Calculated properties

Crystal; Space group; Case; Method; Remark; Result; observed
L10 AuCu; -; -1% (001) biaxial strain; GGA-PBE; -; volume 14.9 Å3/atom; unstrained AuCu (P4/mmm): volume = 14.39 Å³/atom (diffraction)
KLi2AuO2; No. 107; -; GGA-PBE; -; electron band mass 1.14 m_e; -
ordered Ga0.5Al0.5Sb0.75As0.25; No. 6; -; GGA-PBE; -; "ρ_calc 4.634 g/cc; mean nearest-neighbour (NN) spacing 2.579 Å; a-axis lattice constant 7.460 Å; length of lattice vector b 8.641 Å; c-axis lattice parameter 7.464 Å; β angle of the conventional unit cell 109.3 °"; -
L10 NiZn; No. 123; -; WC; -; mean density of states in a window of roughly ±0.2 eV centred on E_F 0.299 states/eV per atom; -
zinc-blende beryllium telluride; -; -; revPBE; -; computed energy band gap 2.49 eV; band gap = 2.8 eV
AgCrSeTe; No. 160; -1.5% (0001) biaxial strain; GGA-PBE; doubtful: it includes the strain energy of another functional's geometry; strain energy E_s 10.57 meV per atom; -
BiFe2SbO6; No. 8; -; GGA-PBE; -; "shortest Sb nearest-neighbour distance 2.053 Å; first-shell Sb bond distance (max.) 2.089 Å"; -
Mg14ZnIn; No. 38; -; PET-OMat-S (machine-learned potential); -; softest optical mode frequency at q = 0 (negative if unstable) 58.18 cm^-1; -
corundum-type chromia; -; -; GGA-PBEsol; -; electron band mass 1.87 m_e; -
Nb6PtPd; No. 123; +0.5% (110) biaxial strain; GGA-PBE; -; "a-axis lattice constant 4.493 Å; c-axis lattice parameter 6.887 Å; ρ_calc 10.26 g/cc; mean nearest-neighbour (NN) spacing 2.830 Å; shortest Nb nearest-neighbour distance 2.830 Å; first-shell Nb bond distance (max.) 3.446 Å"; -
ordered ZnS0.5Se0.5; No. 166; -; SevenNet-0 (machine-learned potential); -; "stiffness matrix element C44 26.49 GPa; VRH Poisson's ratio 0.341; v_L (polycrystal) 4.670 km/s; v_t (polycrystal) 2.296 km/s; elastic Debye temperature θ_D 292.8 K"; -
NaCuZnO2; No. 107; under 7.5 GPa; GGA-PBE; -; mean density of states in a window of roughly ±0.2 eV centred on E_F 0.149 states/eV per atom; -
iron(II) oxide (FeO); No. 225; -0.5% (001) biaxial strain; PW91; -; "mean density of states in a window of roughly ±0.2 eV centred on E_F 0.613 states/eV per atom; average Fermi velocity 3.266 10⁵ m/s; spin polarization near the Fermi level -99.84 %; maximum spin magnetic moment on a single atom 3.639 μ_B"; FeO (Fm-3m): ordered moment = 4.03 μB (for Fe, for the composition Fe₀.₉₉O, at 8 K, by neutron diffraction, on a powder)
ordered Ge0.875Si0.125; No. 25; +1.5% (100) biaxial strain; PET-MAD-S 1.6 (machine-learned potential); -; softest optical mode frequency at q = 0 (negative if unstable) 74.55 cm^-1; -
CoTiVO4; No. 74; -; PBE+U; -; maximum spin magnetic moment on a single atom 2.620 μ_B; -
SiC; P63/mmc; -; optB86b-vdW; doubtful: it includes the strain energy of another functional's geometry; total energy with respect to the R3m structure 6.22 meV per atom; -